Calculated properties

[Stillinger-Weber (force field)] ZnS [R3m], +1.5% biaxial strain in the (0001) plane: V/N = 20.0 Å³ per atom; vs observed: unstrained ZnS (P63mc): volume 19.81 Å³/atom (diffraction)
[DFT (PBEsol)] Co2Fe3 [C2/m], -1.2% biaxial strain in the (001) plane: DOS within ~0.2 eV of E_F = 0.828 states/eV per atom, spin polarization near E_F = -50.27 %, maximum spin magnetic moment on a single atom = 2.561 Bohr magnetons, strain-induced change in total energy = 4.617 meV atom⁻¹, avg. in-plane stress (+ = tension) = -5.702 GPa